DFT results

B3LYP predicts that monoclinic BiVO₂(SeO₃)₂ (P2₁/c) (on the r2SCAN structure) (remark: it relaxed far from the starting structure) has a computed electronic band gap of 3.8 eV. HSE06+D3 predicts that cubic La2O3 (Ia-3) has a computed electronic band gap of 5.0 eV. In experiments on La2O3 (C-form, Ia-3), the optical gap is 5.6 eV (film, onset of strong absorption, UV absorption edge). hybrid DFT (HSE06) predicts that defect chalcopyrite zinc selenogallate (on the r2SCAN structure) has a computed electronic band gap of 2.5 eV. When it is measured, the band gap is 2.2 eV (defect chalcopyrite, 298 K, approximate). r²SCAN0 gives orthorhombic NaSc(SeO₃)₂ (Pnma) (on the r2SCAN structure) a computed electronic band gap of 6.4 eV. Measurements on it find an optical gap of 5.5 eV (298 K, UV-vis diffuse reflectance). PBE0 predicts that zinc-blende gallium mononitride has a computed electronic band gap of 3.7 eV. Experiment gives GaN (F-43m) a band gap of 3.3 eV (zincblende, 0 K, direct). HSE06+D3 gives orthorhombic Cs₂CuCl₄ (caesium tetrachlorocuprate) (Pnma) a computed electronic band gap of 2.5 eV. G0W0 from r²SCAN predicts that perovskite barium zirconium trisulfide (Pnma) (on the r2SCAN+rVV10 structure) has a computed electronic band gap of 2.1 eV. When BaZrS3 (Pnma) is measured, the band gap is 1.7 eV (distorted perovskite, powder, photoluminescence and diffuse reflectance). HSE06 with spin-orbit coupling gives hexagonal La₃CuGeSe₇ (P6₃) (on the r2SCAN+rVV10 structure) a computed electronic band gap of 2.0 eV. Experimentally, it has a band gap of 2.0 eV (hexagonal, approximate value). LAK gives defect chalcopyrite mercury selenogallate (on the r2SCAN+rVV10 structure) a computed electronic band gap of 1.7 eV. Measurements on it find a band gap of 1.95 eV (defect chalcopyrite, 298 K). AM05 predicts that tetragonal LiBa₄Ga₅Se₁₂ (P-42₁c) has a computed electronic band gap of 1.9 eV. QSGW gives monoclinic Tl₂Te₃ (dithallium tritelluride) (Cc) (on the r2SCAN+rVV10 structure) a computed electronic band gap of 0.8 eV. When Tl2Te3 (C2/c) is measured, the band gap is 0.7 eV (single crystal, conductivity and Hall effect). revPBE gives orthorhombic Ba₂YInTe₅ (Cmc2₁) a computed electronic band gap of 0.8 eV. In experiments on Ba2YInTe5 (Cmc21), the band gap is 1.36 eV (powder, diffuse reflectance). DD-RSH-CAM with spin-orbit coupling predicts that caesium silver bismuth bromide double perovskite (on the r2SCAN+rVV10 structure) has a computed electronic band gap of 2.7 eV. In experiments on Cs2AgBiBr6 (Fm-3m), the band gap is 2.1 eV (cubic double perovskite (elpasolite), powder, diffuse reflectance UV-vis). r²SCAN-L gives tetragonal Tl₄PbTe₃ (I4/mcm) a computed electronic band gap of 0.5 eV. When it is measured, the band gap is 0.19 eV (tetragonal, single crystal, ellipsometry / UV-vis diffuse reflectance). PBE0 gives monoclinic GaTe (C2/m) (on the r2SCAN+rVV10 structure) a computed electronic band gap of 2.3 eV. As measured, it has a band gap of 1.8 eV (0 K). HSEsol gives cristobalite-type boron orthophosphate a computed electronic band gap of 9.5 eV. r²SCAN+D3 gives orthorhombic SmBiW₂O₉ (Pnma) (remark: 4f levels left out) a computed electronic band gap of 3.5 eV. hybrid DFT (HSE06) predicts that orthorhombic BiSeI (bismuth selenide iodide) (Pnma) (on the r2SCAN+rVV10 structure) has a computed electronic band gap of 2.2 eV. Measurements on it find a band gap of 1.29 eV (powder, diffuse reflectance). r²SCAN with its own U and V gives pyrite-type PtSb2 (Pa-3) (on the r2SCAN structure) a computed electronic band gap of 0.0 eV. When it is measured, the band gap is 0.11 eV (single crystal, thermal gap, resistivity). r²SCAN0 predicts that rhombohedral LiCa₃OsO₆ (R-3c) has a computed electronic band gap of 4.0 eV. B3LYP gives K2PdSe10 (Pbam) (remark: it relaxed far from the starting structure) a computed electronic band gap of 2.4 eV. vdW-DF2 predicts that rock-salt lanthanum monophosphide (Fm-3m) has a computed electronic band gap of 0.2 eV. B3LYP predicts that chalcopyrite MgSiP2 (I-42d) has a computed electronic band gap of 2.8 eV. Experiment gives it a band gap of 2.34 eV (chalcopyrite, UV-vis-NIR transmittance). G0W0 from PBE predicts that orthorhombic Ba₅In₄Te₄S₇ (Imm2) (on the r2SCAN+rVV10 structure) has a computed electronic band gap of 2.2 eV. Experiment gives it a band gap of 2.13 eV (optical absorption edge). r²SCANh predicts that cubic PtAs₂ (platinum diarsenide) (Pa-3) has a computed electronic band gap of 0.8 eV. When it is measured, the band gap is 0.55 eV. B3LYP predicts that columbite magnesium metaniobate has a computed electronic band gap of 5.5 eV. Experimentally, it has an optical gap of 4.2 eV (single crystal, 15 K, optical absorption edge). GLLB-SC predicts that ZrSeS (P3m1) (on the r2SCAN+rVV10 structure) has a computed electronic band gap of 1.5 eV. In experiments on ZrSeS (P-3m1), the band gap is 1.46 eV (single crystal, n-type, approximate). LC-ωPBE gives rock-salt lead monotelluride (on the r2SCAN+rVV10 structure) a computed electronic band gap of 4.8 eV. As measured, PbTe (Fm-3m) has a band gap of 0.31 eV (rock salt, 300 K). r²SCANh predicts that beta-trigermanium tetranitride has a computed electronic band gap of 3.6 eV. AM05 gives K2AgIn3Se6 (C2/c) a computed electronic band gap of 1.1 eV. PBE0 gives orthorhombic CsLu₇S₁₁ (Cmce) a computed electronic band gap of 3.6 eV. PBE+D3 predicts that B2 caesium iodide has a computed electronic band gap of 3.9 eV. In the lab, CsI (Pm-3m) shows a band gap of 6.2 eV.